Calculated properties

[HSE06+D3] orthorhombic Nd2Te3 (#62) (remark: 4f levels left out): calculated minimum direct energy gap = 0.19 eV; vs measured: Nd2Te3 (Th3P4 type, I-43d): band gap 0.6 eV
[rev-vdW-DF2] alpha-B6O: calculated minimum direct energy gap = 1.98 eV
[HSE06] rhombohedral BKO2 (#167): calculated minimum direct energy gap = 5.83 eV
[HSE06] NaAsSe2 (Pbca), on the r2SCAN+rVV10 structure: calculated minimum direct energy gap = 1.65 eV; vs measured: NaAsSe2 (Pc): optical gap 1.87 eV (roughly, from a Tauc plot that assumes a direct gap, at room temperature, by diffuse reflectance, on a powder)
[rVV10] monoclinic KO8W2Yb (#15): calculated minimum direct energy gap = 0.10 eV
[SCAN] rocksalt NY (#225): calculated minimum direct energy gap = 0.99 eV; vs measured: smallest direct gap 1.45 eV (powder, optical absorption edge)
[mTASK] tetragonal ClMoNa3O4 (#129), geometry: r2SCAN: calculated minimum direct energy gap = 5.62 eV
[mTASK] cotunnite-type Cl2Sn, after r2SCAN+rVV10 structural relaxation: calculated minimum direct energy gap = 4.77 eV; vs measured: band gap 3.9 eV (300 K, diffuse reflectance)
[BLYP] cubic BaF3Li (#221): calculated minimum direct energy gap = 6.80 eV; vs measured: band gap 9.8 eV
[HSE06] tetragonal BrLaO (#129), geometry: r2SCAN: calculated minimum direct energy gap = 5.30 eV; vs measured: optical gap 5.35 eV (powder, diffuse reflectance edge)
[HSE06+D3] CaTe2O5 (P21/c): calculated minimum direct energy gap = 4.73 eV
[HSE06] Bi2O2Se (I4/mmm), on the r2SCAN structure: calculated minimum direct energy gap = 2.13 eV
[r²SCAN0] trigonal AlCaF6Li (#163): calculated minimum direct energy gap = 11.66 eV; vs measured: optical gap 11.07 eV (VUV absorption edge at 112 nm)
[HLE17] rock-salt RbBr (Fm-3m), on the r2SCAN+rVV10 structure: calculated minimum direct energy gap = 5.94 eV; vs measured: band gap 7.4 eV (rocksalt)
[PBEsol] livingstonite (HgS8Sb4): calculated minimum direct energy gap = 1.17 eV
[B3LYP] rock-salt SnTe (Fm-3m), on the r2SCAN structure: calculated minimum direct energy gap = 0.76 eV; vs measured: band gap 0.18 eV (rock salt)
[B3LYP] SnP2S6 (R3), on the r2SCAN+rVV10 structure (remark: it relaxed far from the starting structure): calculated minimum direct energy gap = 2.68 eV
[r²SCAN+rVV10] chalcopyrite CuFeS2: calculated minimum direct energy gap = 0.70 eV; vs measured: CuFeS2 (I-42d): smallest direct gap 0.76 eV (film, spectroscopic ellipsometry)
[r2SCAN] orthorhombic Ba2BiInS5 (#36): calculated minimum direct energy gap = 2.25 eV
[r²SCAN0] alpha-La2S3: calculated minimum direct energy gap = 2.66 eV; vs measured: La2S3 (γ, Th3P4-defect structure, I-43d): optical gap 2.8 eV
[AM05] wurtzite-derived BeN2Si: calculated minimum direct energy gap = 5.14 eV
[PBE0] zincblende BP, geometry: r2SCAN: calculated minimum direct energy gap = 5.01 eV; vs measured: BP (F-43m): smallest direct gap 4.25 eV (film, photo- and electroreflectance)
[r²SCANh] alpha-BeH2 (Ibam): calculated minimum direct energy gap = 6.72 eV
[rev-vdW-DF2] triclinic S11Ta2Tl4 (#2): calculated minimum direct energy gap = 1.42 eV